Relaxed structures from a DFT study of Ti on C's site in Si2CN4 (Aea2)

They can include metastable forms and reference structures, such as a clean host or a free molecule. Learned potentials proposed many of the starting structures, and made any amorphous part.

A periodic cell (C11N48Si24Ti), relaxed in r2SCAN with forces of up to 0.21 eV/Å left:
84
Lattice="10.9346 0 0 5.4673 -6.963 -7.2743 5.4673 6.963 -7.2743" pbc="T T T"
C 16.368 0.027 -14.308
N 19.661 -1.013 -12.464
C 19.24 0.086 -12.073
N 13.836 -1.143 -11.86
C 13.703 0.055 -11.82
N 18.861 1.177 -11.768
N 13.596 1.257 -11.7
Si 7.682 -4.079 -9.72
Si 13.113 -4.137 -9.699
Si 15.866 -2.862 -9.677
Si 10.401 -2.782 -9.693
Si 16.974 2.741 -9.719
Si 11.451 2.878 -9.699
Si 8.702 4.182 -9.686
Si 14.267 4.156 -9.63
N 10.721 -1.137 -9.466
C 16.44 -0.068 -9.476
C 10.932 0.052 -9.466
N 16.796 1.08 -9.526
N 16.101 -1.22 -9.377
N 11.132 1.24 -9.413
N 17.114 -3.783 -8.942
N 11.621 -3.744 -8.93
N 14.365 -3.277 -8.924
N 8.899 -3.155 -8.926
N 7.522 3.169 -8.937
N 12.946 3.301 -8.942
N 15.702 3.549 -8.94
N 10.227 3.831 -8.943
Si 5.909 -4.232 -7.258
Si 11.443 -4.113 -7.252
Si 14.202 -2.835 -7.263
Si 7.734 2.735 -7.272
Si 13.125 2.805 -7.299
Si 16.002 3.922 -7.274
Si 10.387 4.169 -7.265
Si 8.684 -2.853 -7.242
N 13.419 1.154 -7.179
N 16.079 -5.697 -7.075
N 13.676 -1.24 -7.071
C 8.285 -0.043 -7.06
C 13.563 -0.041 -7.145
N 8.35 1.161 -7.12
N 5.677 5.453 -7.073
Ti 15.319 6.624 -7.086
N 11.046 -5.739 -7.027
N 10.781 5.791 -6.982
N 8.236 -1.245 -6.945
N 7.49 -3.877 -6.519
N 12.983 -3.824 -6.51
N 10.23 -3.143 -6.497
N 15.737 -3.049 -6.528
N 6.184 2.831 -6.512
N 11.631 3.216 -6.529
N 14.42 3.64 -6.545
N 8.876 3.796 -6.514
Si 14.283 4.186 -4.937
Si 7.667 -4.118 -4.82
Si 13.108 -4.106 -4.829
Si 4.923 -2.785 -4.849
Si 10.385 -2.74 -4.827
Si 6.013 2.759 -4.809
Si 11.499 2.908 -4.846
Si 8.72 4.186 -4.847
N 10.802 -1.116 -4.595
C 11.037 0.07 -4.6
N 5.263 -1.174 -4.477
N 11.285 1.25 -4.548
C 5.441 0.014 -4.433
N 5.618 1.201 -4.298
N 6.138 -3.76 -4.101
N 11.596 -3.751 -4.098
N 3.409 -3.177 -4.091
N 8.846 -3.032 -4.068
N 7.518 3.2 -4.086
N 12.985 3.422 -4.096
N 4.809 3.817 -4.107
N 10.232 3.799 -4.094
N 2.639 1.248 -2.367
C 2.737 0.047 -2.287
N 7.905 1.114 -2.29
N 2.857 -1.151 -2.189
C 8.316 0.014 -2.082
N 8.777 -1.097 -1.752

A periodic cell (C11N48Si24Ti, charge +2), relaxed in r2SCAN with forces of up to 0.12 eV/Å left:
84
Lattice="10.9346 0 0 5.4673 -6.963 -7.2743 5.4673 6.963 -7.2743" pbc="T T T"
C 16.316 0.085 -14.295
N 13.618 -1.071 -12.259
N 19.341 -1.101 -11.964
C 13.623 0.103 -11.852
C 19.181 0.094 -11.938
N 19.034 1.291 -11.862
N 13.593 1.262 -11.574
Si 7.644 -4.133 -9.778
Si 13.116 -4.113 -9.695
Si 10.362 -2.801 -9.702
Si 15.878 -2.849 -9.677
Si 11.394 2.835 -9.668
Si 16.891 2.77 -9.736
Si 8.66 4.185 -9.673
Si 14.154 4.183 -9.666
N 10.66 -1.157 -9.459
N 16.56 1.136 -9.475
N 16.392 -1.271 -9.368
C 16.47 -0.067 -9.45
C 10.812 0.04 -9.43
N 10.954 1.238 -9.345
N 17.059 -3.945 -8.963
N 14.347 -3.154 -8.953
N 7.473 3.144 -8.966
N 12.922 3.192 -8.952
N 15.657 3.702 -8.963
N 10.198 3.886 -8.961
N 11.606 -3.734 -8.949
N 8.853 -3.238 -8.942
Si 6.051 -4.355 -7.274
Si 11.464 -4.065 -7.267
Si 8.71 -2.854 -7.271
Si 14.247 -2.824 -7.27
Si 7.649 2.741 -7.306
Si 13.057 2.803 -7.281
Si 15.809 4.005 -7.302
Si 10.334 4.231 -7.287
N 6.454 -6.085 -7.062
N 11.149 -5.717 -7.005
N 8.248 -1.251 -7.012
N 14.091 -1.153 -6.986
C 8.152 -0.052 -7.028
C 13.725 0.001 -7.017
N 8.073 1.155 -6.989
N 13.373 1.161 -6.998
N 10.464 5.895 -6.976
Ti 7.335 6.243 -7.006
N 5.76 5.428 -6.894
N 8.764 3.863 -6.572
N 7.525 -3.861 -6.48
N 12.959 -3.682 -6.518
N 15.71 -3.433 -6.518
N 10.224 -3.134 -6.515
N 6.112 3.051 -6.529
N 11.547 3.266 -6.547
N 14.303 3.771 -6.545
Si 4.926 -2.857 -4.879
Si 11.394 2.91 -4.872
Si 8.662 4.19 -4.866
Si 14.166 4.216 -4.882
Si 7.659 -4.083 -4.762
Si 13.114 -4.066 -4.848
Si 10.381 -2.733 -4.841
N 5.424 -1.237 -4.801
Si 5.948 2.792 -4.805
C 5.529 -0.041 -4.696
N 10.802 -1.114 -4.609
C 10.9 0.09 -4.63
N 11.006 1.293 -4.588
N 5.649 1.156 -4.55
N 6.111 -3.811 -4.075
N 11.581 -3.75 -4.111
N 8.845 -3.054 -4.089
N 3.374 -3.034 -4.091
N 7.458 3.257 -4.093
N 12.903 3.307 -4.129
N 4.72 3.775 -4.103
N 10.176 3.894 -4.115
N 2.682 1.164 -2.556
C 2.686 0.019 -2.237
N 8.012 1.216 -2.219
C 8.201 0.028 -2.141
N 8.395 -1.159 -2.003
N 2.671 -1.154 -1.796

A periodic cell (C11N48Si24Ti, charge -2), relaxed in r2SCAN with forces of up to 0.26 eV/Å left:
84
Lattice="10.9346 0 0 5.4673 -6.963 -7.2743 5.4673 6.963 -7.2743" pbc="T T T"
C 16.364 0.021 -14.335
Ti 10.515 -0.16 -13.12
C 19.534 0.184 -12.334
N 19.812 -1.081 -11.957
N 13.761 -1.142 -11.819
C 13.691 0.07 -11.849
N 18.627 0.973 -11.833
N 13.603 1.271 -11.796
Si 13.146 -4.175 -9.704
Si 7.681 -4.12 -9.697
Si 15.893 -2.875 -9.658
Si 10.426 -2.848 -9.725
Si 11.418 2.844 -9.72
Si 16.895 2.764 -9.705
Si 8.676 4.12 -9.738
Si 14.165 4.098 -9.705
C 10.938 -0.012 -9.557
N 10.997 1.196 -9.573
N 10.899 -1.22 -9.522
N 16.297 -1.257 -9.398
C 16.453 -0.061 -9.423
N 16.6 1.132 -9.359
N 15.629 3.637 -8.965
N 17.094 -3.869 -8.908
N 11.634 -3.807 -8.95
N 14.357 -3.211 -8.948
N 8.912 -3.148 -8.948
N 12.923 3.144 -8.947
N 7.463 3.197 -8.947
N 10.189 3.785 -8.945
Si 11.464 -4.143 -7.27
Si 14.175 -2.854 -7.268
Si 8.796 -2.724 -7.285
Si 13.085 2.786 -7.266
Si 7.643 2.888 -7.269
Si 15.818 4.137 -7.307
Si 10.375 4.168 -7.276
Si 6.026 -4.16 -7.165
N 16.15 5.726 -7.246
N 13.633 -1.262 -7.051
N 8.54 -1.066 -7.114
C 13.514 -0.063 -7.072
C 8.334 0.117 -7.077
N 10.94 -5.739 -7.04
N 13.362 1.132 -7.041
N 8.162 1.305 -6.979
N 10.834 5.778 -7.041
N 15.717 -3.041 -6.56
N 12.991 -3.875 -6.535
N 7.554 -3.582 -6.524
N 10.3 -3.108 -6.523
N 6.119 3.122 -6.533
N 11.566 3.171 -6.518
N 14.319 3.675 -6.51
N 8.846 3.893 -6.52
N 5.827 -5.573 -6.385
Si 13.089 -4.334 -4.854
Si 7.636 -4.091 -4.895
Si 4.862 -2.832 -4.862
Si 6.017 2.764 -4.866
Si 14.252 4.228 -4.866
Si 10.405 -2.804 -4.824
Si 11.473 2.866 -4.826
Si 8.714 4.195 -4.828
C 5.423 -0.033 -4.584
C 10.968 0.027 -4.568
N 5.815 1.108 -4.589
N 5.03 -1.171 -4.517
N 10.768 -1.163 -4.547
N 11.173 1.218 -4.536
N 11.592 -3.812 -4.099
N 6.161 -3.668 -4.081
N 3.388 -3.322 -4.106
N 8.868 -3.14 -4.117
N 7.518 3.189 -4.101
N 12.965 3.309 -4.08
N 4.786 3.665 -4.088
N 10.225 3.802 -4.083
N 2.849 -1.195 -2.278
C 2.759 0.009 -2.296
N 2.702 1.217 -2.295
N 8.27 -1.242 -2.173
C 8.172 -0.043 -2.202
N 8.047 1.16 -2.195

A periodic cell (C11N48Si24Ti, charge -4), relaxed in r2SCAN with forces of up to 0.25 eV/Å left:
84
Lattice="10.9346 0 0 5.4673 -6.963 -7.2743 5.4673 6.963 -7.2743" pbc="T T T"
Ti 12.201 -0.055 -14.29
C 16.413 -0.028 -14.333
C 13.423 0.036 -12.417
N 19.327 -1.2 -11.896
C 19.152 -0.007 -11.9
N 13.873 -1.061 -11.801
N 13.585 1.216 -11.803
N 18.953 1.183 -11.825
Si 7.656 -4.223 -9.671
Si 13.139 -4.147 -9.725
Si 10.397 -2.858 -9.725
Si 15.844 -2.794 -9.711
Si 11.43 2.812 -9.729
Si 16.931 2.82 -9.703
Si 14.186 4.111 -9.698
Si 8.696 4.3 -9.663
N 10.824 -1.227 -9.521
C 10.957 -0.028 -9.526
C 16.387 0.006 -9.464
N 16.696 1.168 -9.469
N 16.114 -1.16 -9.371
N 11.073 1.171 -9.45
N 17.089 -3.677 -8.963
N 8.889 -3.153 -8.97
N 7.485 3.217 -8.958
N 10.214 3.745 -8.952
N 11.624 -3.807 -8.947
N 14.339 -3.2 -8.945
N 12.931 3.186 -8.947
N 15.659 3.673 -8.943
Si 11.465 -4.169 -7.27
Si 5.957 -4.121 -7.277
Si 8.739 -2.806 -7.296
Si 14.18 -2.824 -7.277
Si 7.655 2.823 -7.292
Si 13.09 2.817 -7.277
Si 10.349 4.128 -7.292
Si 15.923 4.057 -7.246
N 13.618 -1.229 -7.078
N 8.535 -1.143 -7.056
C 8.377 0.048 -7.119
C 13.544 -0.026 -7.092
N 8.27 1.246 -7.13
N 11.105 -5.796 -7.013
N 5.532 -5.651 -6.969
N 13.444 1.174 -7.048
N 10.835 5.737 -7.04
N 5.663 5.471 -6.901
N 12.982 -3.821 -6.518
N 7.483 -3.637 -6.528
N 10.251 -3.198 -6.528
N 15.699 -3.016 -6.539
N 6.096 2.837 -6.546
N 11.572 3.162 -6.522
N 14.337 3.721 -6.533
N 8.835 3.829 -6.532
Si 7.656 -4.203 -4.885
Si 14.194 4.109 -4.868
Si 8.67 4.322 -4.853
Si 13.139 -4.14 -4.828
Si 4.906 -2.802 -4.848
Si 10.37 -2.824 -4.847
Si 6.017 2.756 -4.839
Si 11.43 2.854 -4.828
N 5.33 -1.191 -4.566
N 10.795 -1.19 -4.627
C 10.924 0.011 -4.623
N 11.037 1.211 -4.587
C 5.51 -0.009 -4.473
N 5.736 1.167 -4.324
N 6.126 -3.767 -4.11
N 11.603 -3.784 -4.11
N 3.39 -3.148 -4.088
N 8.847 -3.123 -4.114
N 7.509 3.217 -4.108
N 12.949 3.199 -4.098
N 4.766 3.722 -4.118
N 10.208 3.827 -4.114
C 8.222 -0.014 -2.185
N 2.636 1.182 -2.219
N 8.05 1.179 -2.218
N 8.376 -1.209 -2.114
N 3.049 -1.073 -2.149
C 2.424 -0.004 -1.658

A periodic cell (C11N48Si24Ti, charge -1, atomic moments summing to 0.6 μB), relaxed in r2SCAN with forces of up to 0.20 eV/Å left:
84
Lattice="10.9346 0 0 5.4673 -6.963 -7.2743 5.4673 6.963 -7.2743" pbc="T T T"
C 16.36 0.031 -14.3
N 19.618 -1.029 -12.485
C 19.224 0.075 -12.093
N 13.832 -1.155 -11.828
C 13.689 0.044 -11.825
N 18.867 1.173 -11.776
N 13.576 1.247 -11.738
Si 13.127 -4.254 -9.694
Si 7.683 -4.07 -9.716
Si 15.854 -2.88 -9.677
Si 10.422 -2.789 -9.697
Si 16.959 2.737 -9.721
Si 11.45 2.886 -9.703
Si 8.694 4.182 -9.691
N 16.796 1.067 -9.55
Si 14.256 4.213 -9.623
N 10.737 -1.14 -9.456
C 16.437 -0.08 -9.489
C 10.93 0.053 -9.474
N 16.098 -1.231 -9.383
N 11.111 1.245 -9.437
N 12.942 3.296 -8.95
N 11.625 -3.763 -8.935
N 17.117 -3.778 -8.938
N 14.361 -3.299 -8.932
N 8.907 -3.145 -8.933
N 7.514 3.17 -8.944
N 15.686 3.531 -8.949
N 10.216 3.831 -8.944
Si 11.449 -4.118 -7.261
Si 14.201 -2.848 -7.28
Si 7.722 2.753 -7.273
Si 13.113 2.799 -7.311
Si 15.984 3.938 -7.289
Si 10.381 4.172 -7.265
Si 5.92 -4.219 -7.246
Si 8.7 -2.838 -7.248
C 13.529 -0.056 -7.17
N 13.358 1.135 -7.211
N 13.661 -1.252 -7.093
C 8.303 -0.022 -7.071
N 8.357 1.182 -7.133
N 5.633 5.458 -7.054
Ti 15.286 6.685 -7.15
N 11.028 -5.735 -6.998
N 16.153 -5.682 -6.992
N 8.269 -1.225 -6.958
N 10.763 5.795 -6.982
N 7.501 -3.841 -6.519
N 12.986 -3.828 -6.513
N 10.242 -3.134 -6.503
N 15.739 -3.022 -6.536
N 6.177 2.84 -6.523
N 11.622 3.218 -6.527
N 14.417 3.588 -6.538
N 8.87 3.806 -6.511
Si 14.283 4.178 -4.952
Si 4.921 -2.777 -4.855
Si 7.667 -4.11 -4.824
Si 13.111 -4.115 -4.836
Si 10.383 -2.749 -4.826
Si 6.007 2.765 -4.82
Si 11.5 2.903 -4.844
Si 8.703 4.168 -4.833
N 10.801 -1.122 -4.591
C 11.037 0.062 -4.6
N 11.301 1.24 -4.563
N 5.256 -1.172 -4.456
C 5.404 0.022 -4.445
N 5.527 1.217 -4.352
N 6.136 -3.751 -4.104
N 11.599 -3.758 -4.102
N 3.408 -3.179 -4.095
N 8.851 -3.047 -4.073
N 7.511 3.172 -4.085
N 12.987 3.417 -4.095
N 4.809 3.833 -4.111
N 10.228 3.786 -4.096
N 7.865 1.029 -2.369
N 2.642 1.254 -2.352
C 2.732 0.052 -2.286
N 2.843 -1.149 -2.202
N 8.787 -1.129 -1.687
C 8.445 0.118 -1.713

A periodic cell (C11N48Si24Ti, charge +1, atomic moments summing to 0.6 μB), relaxed in r2SCAN with forces of up to 0.21 eV/Å left:
84
Lattice="10.9346 0 0 5.4673 -6.963 -7.2743 5.4673 6.963 -7.2743" pbc="T T T"
C 16.341 0.074 -14.295
N 13.566 -1.064 -12.272
N 19.353 -1.115 -11.975
C 13.607 0.118 -11.897
C 19.185 0.079 -11.947
N 19.028 1.276 -11.865
N 13.613 1.282 -11.628
Si 7.644 -4.123 -9.776
Si 13.12 -4.121 -9.699
Si 10.368 -2.819 -9.716
Si 15.876 -2.841 -9.682
Si 11.396 2.833 -9.669
Si 16.89 2.774 -9.731
Si 8.648 4.182 -9.662
Si 14.168 4.172 -9.648
N 10.676 -1.17 -9.49
C 16.471 -0.064 -9.464
C 10.824 0.028 -9.454
N 16.581 1.132 -9.511
N 16.374 -1.265 -9.363
N 10.965 1.226 -9.366
N 17.069 -3.905 -8.964
N 14.347 -3.154 -8.956
N 7.463 3.143 -8.954
N 10.191 3.877 -8.96
N 11.61 -3.742 -8.947
N 8.864 -3.237 -8.943
N 12.919 3.19 -8.945
N 15.652 3.664 -8.941
Si 6.068 -4.299 -7.264
Si 11.472 -4.074 -7.265
Si 8.727 -2.829 -7.271
Si 14.246 -2.827 -7.272
Si 7.637 2.727 -7.285
Si 13.046 2.797 -7.274
Si 15.849 3.958 -7.263
Si 10.317 4.223 -7.283
N 6.372 -5.99 -7.075
N 8.328 -1.212 -7.057
C 8.273 -0.014 -7.063
N 11.172 -5.725 -7
N 14.064 -1.16 -6.99
C 13.69 -0.009 -7.023
N 13.323 1.145 -7.006
N 8.245 1.193 -7.012
N 5.62 5.464 -6.96
N 10.519 5.878 -6.98
Ti 7.147 6.279 -7.031
N 8.75 3.873 -6.571
N 7.529 -3.768 -6.471
N 12.966 -3.691 -6.512
N 15.706 -3.392 -6.511
N 10.24 -3.136 -6.51
N 6.09 2.897 -6.532
N 11.535 3.261 -6.542
N 14.306 3.723 -6.539
Si 4.928 -2.856 -4.867
Si 11.384 2.921 -4.866
Si 8.639 4.21 -4.876
Si 14.176 4.196 -4.894
Si 7.666 -4.055 -4.783
Si 13.117 -4.076 -4.843
Si 10.384 -2.731 -4.835
N 5.413 -1.243 -4.754
Si 5.953 2.742 -4.819
N 10.804 -1.107 -4.61
C 5.532 -0.053 -4.604
C 10.898 0.098 -4.621
N 11.002 1.301 -4.571
N 5.666 1.131 -4.396
N 6.117 -3.813 -4.072
N 11.588 -3.744 -4.107
N 3.375 -3.05 -4.082
N 8.855 -3.049 -4.075
N 7.457 3.249 -4.096
N 12.898 3.313 -4.129
N 4.725 3.748 -4.113
N 10.164 3.912 -4.12
N 2.673 1.171 -2.55
C 2.674 0.022 -2.236
N 8.036 1.214 -2.205
C 8.213 0.023 -2.133
N 8.392 -1.167 -2.005
N 2.651 -1.155 -1.812

A periodic cell (C11N48Si24Ti, charge +2), relaxed in r2SCAN with forces of up to 0.37 eV/Å left:
84
Lattice="10.9346 0 0 5.4673 -6.963 -7.2743 5.4673 6.963 -7.2743" pbc="T T T"
C 16.351 0.095 -14.244
C 19.154 0.05 -11.904
N 19.123 1.255 -11.926
N 19.19 -1.153 -11.827
N 13.918 -1.174 -11.711
C 13.682 0.01 -11.731
N 13.459 1.198 -11.678
N 10.221 -3.08 -11.319
N 17.051 3.072 -11.334
Si 7.806 -4.193 -9.743
Si 13.053 -4.103 -9.653
Si 15.864 -2.954 -9.693
Si 16.924 2.642 -9.665
Si 10.358 -2.679 -9.645
Si 11.403 2.957 -9.621
Si 8.602 4.153 -9.633
Si 14.25 4.206 -9.646
N 10.615 -1.037 -9.364
C 16.541 -0.224 -9.396
N 16.588 0.982 -9.423
N 16.511 -1.443 -9.312
C 10.845 0.151 -9.348
N 11.068 1.336 -9.267
N 17.092 -4.141 -8.972
N 11.588 -3.641 -8.889
N 14.376 -3.277 -8.905
N 8.846 -3.152 -8.879
N 7.49 3.061 -8.895
N 12.926 3.412 -8.904
N 15.733 3.677 -8.921
N 10.165 3.967 -8.914
N 16.608 -5.492 -8.23
Si 13.119 2.896 -7.264
Si 5.992 -4.181 -7.177
Si 11.431 -4.045 -7.22
Si 8.677 -2.818 -7.186
Si 14.204 -2.791 -7.25
Si 7.662 2.77 -7.193
Si 15.902 4.105 -7.225
Si 10.348 4.246 -7.213
N 5.444 5.754 -7.222
N 13.979 -1.124 -7.109
C 13.729 0.062 -7.137
N 13.492 1.246 -7.133
N 11.06 -5.675 -6.993
N 8.16 -1.244 -6.89
C 8.132 -0.035 -6.915
N 8.095 1.169 -6.867
N 10.704 5.866 -6.898
N 7.501 -3.892 -6.45
N 12.944 -3.673 -6.477
N 15.693 -3.259 -6.455
N 6.133 3.11 -6.456
N 11.595 3.243 -6.518
N 8.838 3.825 -6.481
N 14.36 3.823 -6.496
N 10.217 -3.084 -6.446
Si 11.473 2.817 -4.868
Si 13.125 -4.12 -4.823
Si 4.895 -2.776 -4.785
Si 10.402 -2.822 -4.755
Si 5.945 2.842 -4.77
Si 8.704 4.154 -4.799
Si 14.183 4.218 -4.833
Si 7.637 -4.15 -4.735
N 11.2 1.138 -4.669
N 5.265 -1.146 -4.619
C 5.399 0.051 -4.555
C 11.033 -0.044 -4.547
N 5.523 1.245 -4.424
N 10.897 -1.231 -4.273
N 12.977 3.201 -4.091
N 10.214 3.679 -4.073
N 6.11 -3.735 -4.034
N 3.356 -3.095 -4.042
N 8.849 -3.112 -4.045
N 7.474 3.202 -4.045
N 2.895 1.153 -2.351
C 2.683 -0.022 -2.236
N 2.355 -1.206 -2.065
N 8.944 -0.998 -2.072
C 8.314 0.079 -2.129
N 7.795 1.15 -2.128
Ti 11.054 -0.5 -1.482

A periodic cell (C11N48Si24Ti, charge +1, atomic moments summing to 0.6 μB), relaxed in r2SCAN:
84
Lattice="10.9346 0 0 5.4673 -6.963 -7.2743 5.4673 6.963 -7.2743" pbc="T T T"
C 16.4 -0.004 -14.28
Ti 10.94 -0.009 -12.922
N 19.925 -0.942 -12.085
N 12.882 0.932 -12.083
C 13.523 -0.125 -11.952
C 19.284 0.115 -11.955
N 14.012 -1.203 -11.806
N 18.792 1.191 -11.808
Si 13.164 -4.181 -9.699
Si 7.704 -4.095 -9.735
Si 10.444 -2.84 -9.698
Si 15.893 -2.842 -9.715
Si 11.426 2.83 -9.697
Si 16.913 2.83 -9.715
Si 14.168 4.087 -9.734
Si 8.706 4.173 -9.699
N 10.894 -1.212 -9.495
N 16.302 -1.21 -9.516
C 10.936 -0.005 -9.48
C 16.405 -0.006 -9.529
N 10.978 1.202 -9.479
N 16.509 1.197 -9.507
N 11.64 -3.826 -8.952
N 17.107 -3.817 -8.965
N 14.372 -3.183 -8.96
N 8.909 -3.137 -8.959
N 12.961 3.129 -8.961
N 7.497 3.176 -8.961
N 10.23 3.817 -8.953
N 15.698 3.803 -8.966
Si 11.463 -4.154 -7.273
Si 5.94 -4.142 -7.289
Si 8.712 -2.836 -7.275
Si 14.19 -2.783 -7.293
Si 7.68 2.773 -7.295
Si 13.157 2.826 -7.277
Si 10.406 4.144 -7.274
Si 15.932 4.127 -7.289
N 13.738 -1.175 -7.059
N 8.13 1.163 -7.07
N 11.072 -5.769 -6.962
N 8.25 -1.244 -6.958
C 8.189 -0.041 -7.042
C 13.679 0.03 -7.04
N 13.616 1.233 -6.965
N 10.792 5.761 -6.969
N 5.292 -5.667 -6.833
N 5.648 5.652 -6.838
N 7.501 -3.861 -6.567
N 14.37 3.849 -6.567
N 12.986 -3.781 -6.534
N 10.241 -3.167 -6.543
N 15.726 -3.057 -6.546
N 6.144 3.042 -6.544
N 11.629 3.16 -6.543
N 8.883 3.769 -6.533
Si 7.573 -4.236 -4.899
Si 13.087 -4.078 -4.854
Si 4.911 -2.787 -4.853
Si 10.336 -2.815 -4.863
Si 6.025 2.774 -4.851
Si 11.534 2.807 -4.864
Si 8.783 4.067 -4.854
Si 14.297 4.226 -4.9
N 10.537 -1.149 -4.587
C 10.937 -0.004 -4.609
N 11.336 1.14 -4.585
N 5.249 -1.187 -4.496
C 5.47 -0.006 -4.526
N 5.69 1.176 -4.478
N 6.107 -3.794 -4.11
N 11.6 -3.71 -4.105
N 8.862 -3.389 -4.116
N 3.408 -3.195 -4.101
N 7.528 3.186 -4.101
N 13.007 3.382 -4.117
N 10.27 3.699 -4.105
N 4.827 3.782 -4.112
N 8.262 -1.251 -2.324
C 2.757 0.038 -2.285
C 8.182 -0.046 -2.282
N 2.676 1.242 -2.336
N 2.85 -1.163 -2.196
N 8.089 1.155 -2.199

A periodic cell (C11N48Si24Ti, charge -2), relaxed in r2SCAN with forces of up to 0.12 eV/Å left:
84
Lattice="10.9346 0 0 5.4673 -6.963 -7.2743 5.4673 6.963 -7.2743" pbc="T T T"
C 16.4 -0.026 -14.282
N 13.66 -1.141 -12.299
N 19.273 -1.123 -11.856
C 19.175 0.081 -11.883
N 19.075 1.286 -11.84
C 13.604 -0.023 -11.748
N 13.477 1.105 -11.372
Si 14.112 4.022 -9.793
Si 7.676 -4.256 -9.726
Si 13.103 -4.196 -9.73
Si 15.865 -2.906 -9.676
Si 10.382 -2.841 -9.734
Si 11.367 2.809 -9.71
Si 16.876 2.789 -9.717
N 10.896 -1.225 -9.568
Si 8.621 4.327 -9.608
C 16.398 -0.068 -9.476
C 10.904 -0.016 -9.502
N 16.583 1.123 -9.495
N 16.218 -1.263 -9.407
N 10.922 1.187 -9.381
N 11.592 -3.831 -8.967
N 8.863 -3.172 -8.98
N 14.326 -3.242 -8.96
N 12.889 3.135 -8.954
N 7.459 3.16 -8.98
N 15.612 3.699 -8.99
N 10.182 3.839 -8.962
N 17.071 -3.895 -8.924
N 8.914 -0.923 -7.365
Si 11.441 -4.152 -7.278
Si 14.187 -2.857 -7.285
Si 8.778 -2.63 -7.332
Si 7.579 2.831 -7.301
Si 13.11 2.825 -7.282
Si 10.366 4.126 -7.287
Si 15.826 4.281 -7.349
N 16.311 5.873 -7.266
Si 6.171 -4.037 -7.18
C 8.366 0.133 -7.179
N 13.849 -1.197 -7.092
C 13.678 -0.002 -7.069
Ti 6.979 6.617 -7.106
N 11.108 -5.795 -6.989
N 7.836 1.196 -6.956
N 13.513 1.194 -6.999
N 10.762 5.743 -6.946
N 10.227 -3.191 -6.553
N 6.085 3.235 -6.554
N 14.293 3.856 -6.556
N 12.942 -3.766 -6.515
N 15.655 -3.267 -6.505
N 7.442 -3.109 -6.451
N 11.574 3.142 -6.537
N 8.857 3.728 -6.543
N 6.729 -5.446 -6.353
Si 7.479 -4.324 -5.054
Si 10.297 -2.883 -4.86
Si 11.415 2.801 -4.856
Si 5.936 2.85 -4.896
Si 8.676 4.157 -4.891
Si 14.134 4.19 -4.872
Si 13.12 -4.063 -4.818
Si 4.882 -2.803 -4.837
N 5.309 -1.171 -4.666
C 5.453 0.024 -4.663
N 10.624 -1.22 -4.587
C 10.829 -0.029 -4.618
N 5.623 1.218 -4.62
N 11.01 1.17 -4.61
N 8.809 -3.358 -4.166
N 6.063 -3.803 -4.092
N 11.568 -3.803 -4.118
N 3.323 -2.988 -4.062
N 7.45 3.229 -4.111
N 12.909 3.23 -4.111
N 4.714 3.788 -4.131
N 10.184 3.791 -4.105
N 2.669 1.082 -2.505
N 8.262 -1.277 -2.325
C 8.14 -0.079 -2.316
N 8.003 1.126 -2.271
C 2.332 0.141 -1.675
N 2.666 -1.154 -1.59

A periodic cell (C11N48Si24Ti, charge -2), relaxed in r2SCAN with forces of up to 0.22 eV/Å left:
84
Lattice="10.9346 0 0 5.4673 -6.963 -7.2743 5.4673 6.963 -7.2743" pbc="T T T"
C 16.391 0.011 -14.306
Ti 10.689 -0.09 -13.074
C 19.703 0.281 -12.299
N 9.064 -0.995 -12.003
N 18.724 1.019 -11.877
N 13.728 -1.223 -11.815
C 13.729 -0.008 -11.762
N 13.687 1.191 -11.638
Si 14.145 4.048 -9.785
Si 13.152 -4.214 -9.709
Si 7.721 -4.072 -9.697
Si 15.901 -2.883 -9.663
Si 10.465 -2.832 -9.726
Si 11.428 2.837 -9.702
Si 16.893 2.792 -9.711
Si 8.697 4.16 -9.729
N 11.001 -1.225 -9.525
C 10.983 -0.015 -9.519
N 10.989 1.193 -9.49
N 16.3 -1.252 -9.417
C 16.455 -0.05 -9.436
N 16.607 1.144 -9.376
N 11.64 -3.835 -8.959
N 14.363 -3.228 -8.958
N 8.937 -3.079 -8.961
N 7.464 3.24 -8.956
N 15.638 3.707 -8.985
N 17.112 -3.88 -8.908
N 12.941 3.123 -8.937
N 10.205 3.796 -8.935
Si 11.474 -4.142 -7.272
Si 14.192 -2.852 -7.28
Si 8.85 -2.627 -7.297
Si 13.133 2.813 -7.258
Si 7.62 2.936 -7.278
Si 10.402 4.156 -7.264
Si 15.812 4.276 -7.348
N 16.116 5.901 -7.273
Si 6.123 -4.098 -7.156
N 8.776 -0.938 -7.204
N 13.741 -1.223 -7.082
C 13.625 -0.023 -7.054
C 8.354 0.183 -7.105
N 10.983 -5.748 -7.021
N 13.501 1.177 -6.974
N 7.959 1.313 -6.958
N 10.847 5.769 -6.996
N 12.995 -3.841 -6.539
N 7.575 -3.39 -6.535
N 10.321 -3.104 -6.537
N 15.712 -3.129 -6.548
N 11.597 3.152 -6.515
N 6.121 3.294 -6.539
N 14.327 3.797 -6.527
N 8.878 3.855 -6.516
N 6.261 -5.44 -6.145
Si 7.495 -4.306 -5.035
Si 13.102 -4.282 -4.854
Si 6.001 2.802 -4.903
Si 14.286 4.292 -4.867
Si 4.884 -2.842 -4.849
Si 10.351 -2.844 -4.827
Si 11.513 2.839 -4.824
Si 8.727 4.132 -4.823
C 5.4 -0.015 -4.684
N 5.671 1.157 -4.749
N 5.115 -1.18 -4.572
C 10.992 -0.004 -4.558
N 10.717 -1.179 -4.535
N 11.278 1.178 -4.531
N 8.826 -3.253 -4.168
N 11.593 -3.812 -4.109
N 6.143 -3.699 -4.056
N 3.382 -3.255 -4.104
N 7.521 3.122 -4.115
N 12.987 3.378 -4.08
N 4.802 3.7 -4.089
N 10.242 3.75 -4.08
N 8.236 -1.28 -2.256
C 2.814 0.059 -2.288
N 2.753 1.267 -2.304
N 2.911 -1.145 -2.248
C 8.158 -0.081 -2.239
N 8.058 1.126 -2.179
